Simulation summary

## Ti4Cu2O [Fd-3m], Cd substituting for Ti (6-fold site), 1 in 16
r2SCAN meta-GGA results
lattice constant a: 11.43 Å
mean distance from the doped site to its 6 nearest neighbours: 2.527 Å
change in volume per atom: 1.070 %

## D024 TiPd3 [P63/mmc], Gd substituting for Ti (site 2 of 2), 1 in 12
DFT (PBEsol) results
lattice constant a: 5.498 Å
lattice constant c: 8.954 Å
mean distance from the doped site to its 12 nearest neighbours: 2.825 Å
change in volume per atom: 1.317 %

## NbVO5 [Pmn21]
r2SCAN meta-GGA results
lattice constant a: 3.699 Å
lattice constant b: 4.029 Å
lattice constant c: 12.32 Å

## Ge2SiC [Pm], P_Si (next to 3 C), 1 in 6
r2SCAN meta-GGA results
lattice constant a: 6.190 Å
lattice constant b: 3.613 Å
lattice constant c: 8.599 Å
mean distance from the doped site to its 3 nearest neighbours: 2.059 Å
change in volume per atom: 0.377 %

## ScCuOS [R-3m], Se_O, 1 in 8
r2SCAN meta-GGA results
lattice constant a: 3.828 Å
lattice constant c: 28.92 Å
mean distance from the doped site to its 4 nearest neighbours: 2.562 Å
change in volume per atom: 6.928 %

## In2AlF6 [C2/m]
r2SCAN meta-GGA results
lattice constant a: 7.868 Å
lattice constant b: 7.183 Å
lattice constant c: 4.757 Å
density: 4.964 g/cm³
mean distance to the nearest neighbour: 1.872 Å
mean distance from Al to its 6 nearest neighbours: 1.803 Å

## A15 V3Au, As_V, 1 in 24
r2SCAN meta-GGA results
lattice constant a: 4.850 Å
mean distance from the doped site to its 14 nearest neighbours: 2.851 Å
change in volume per atom: 0.622 %

## Ba2TiSnS6 [P4mm]
r2SCAN meta-GGA results
lattice constant a: 4.748 Å
lattice constant c: 5.724 Å
density: 4.076 g/cm³
mean distance to the nearest neighbour: 2.522 Å
mean distance from Ti to its 6 nearest neighbours: 2.571 Å
mean distance from Sn to its 6 nearest neighbours: 2.636 Å

## ordered Mg0.75Zn0.25Pt [C2/m], In_Zn, 1 in 4
r2SCAN meta-GGA results
lattice constant a: 5.867 Å
lattice constant b: 5.864 Å
lattice constant c: 7.709 Å
mean distance from the doped site to its 12 nearest neighbours: 2.835 Å
change in volume per atom: 1.630 %

## K2NbRuO6 [Fm-3m]
r2SCAN meta-GGA results
lattice constant a: 7.861 Å

## Ga3Al3N4As2 [P3m1]
r2SCAN meta-GGA results
lattice constant a: 3.400 Å
lattice constant c: 17.09 Å

## zinc-blende gallium mononitride [F-43m], Ir_Ga, 1 in 16
r2SCAN meta-GGA results
lattice constant a: 4.517 Å
mean distance from the doped site to its 4 nearest neighbours: 2.062 Å
change in volume per atom: 1.298 %

## Sc2Pd3Al [P-3m1], Cd substituting for Al, 1 in 8
r2SCAN meta-GGA results
lattice constant a: 4.558 Å
lattice constant c: 11.14 Å
mean distance from the doped site to its 8 nearest neighbours: 2.891 Å
change in volume per atom: 0.629 %

## titanium(IV) oxide(B), Zr_Ti (6-fold site), 1 in 12
DFT (PBEsol) results
lattice constant a: 12.25 Å
lattice constant b: 3.749 Å
lattice constant c: 6.578 Å
mean distance from the doped site to its 6 nearest neighbours: 2.072 Å
change in volume per atom: 1.972 %

## ordered GaP0.25As0.75 [P-4m2], S_P, 1 in 4
r2SCAN meta-GGA results
lattice constant a: 3.997 Å
lattice constant c: 11.17 Å
mean distance from the doped site to its 4 nearest neighbours: 2.464 Å
change in volume per atom: 0.980 %

## WZrSe3Te [P-3m1], In_Zr, 16.7% In
r²SCAN+rVV10 results
lattice constant a: 3.555 Å
lattice constant c: 26.68 Å
mean distance from the doped site to its 6 nearest neighbours: 2.757 Å
change in volume per atom: -0.264 %

## Mo3VSe8 [Pmm2], S_Se (site 2 of 4), 3.12% S
r²SCAN+D3(BJ) results
lattice constant a: 3.300 Å
lattice constant b: 12.80 Å
lattice constant c: 5.728 Å
mean distance from the doped site to its 3 nearest neighbours: 2.376 Å
change in volume per atom: -0.410 %

## LiCdInTe2Se [P1]
HSE06 hybrid DFT results
lattice constant a: 14.73 Å
lattice constant b: 4.490 Å
lattice constant c: 6.323 Å
density: 4.999 g/cm³
mean distance to the nearest neighbour: 2.649 Å
mean distance from Se to its 4 nearest neighbours: 2.569 Å

## MnPd2Ga [P4/mmm], Zn_Pd, 1 in 16
DFT (PBEsol) results
lattice constant a: 3.954 Å
lattice constant c: 3.622 Å
mean distance from the doped site to its 12 nearest neighbours: 2.711 Å
change in volume per atom: -0.370 %

## Ca3YAu4 [Im-3m]
r2SCAN meta-GGA results
lattice constant a: 7.182 Å

## InSb2Te4 [C2/m]
rev-vdW-DF2 results
lattice constant a: 7.577 Å
lattice constant b: 4.347 Å
lattice constant c: 13.73 Å
density: 6.482 g/cm³
mean distance to the nearest neighbour: 3.070 Å
mean distance from Te to its 3 nearest neighbours: 3.079 Å

## Cu4Sn3Bi [Pmm2], Sb_Bi, 1 in 4
r2SCAN meta-GGA results
lattice constant a: 4.191 Å
lattice constant b: 5.047 Å
lattice constant c: 7.266 Å
mean distance from the doped site to its 6 nearest neighbours: 2.690 Å
change in volume per atom: -0.698 %

## CuH3NCl [I213]
r2SCAN meta-GGA results
lattice constant a: 8.363 Å
measured: a = 8.414 Å (146 K, diffraction)

## Rb2NiSb2 [Cmcm]
r2SCAN meta-GGA results
lattice constant a: 7.476 Å
lattice constant b: 14.37 Å
lattice constant c: 6.396 Å
density: 4.573 g/cm³
mean distance to the nearest neighbour: 2.921 Å
shortest distance between two atoms: 2.528 Å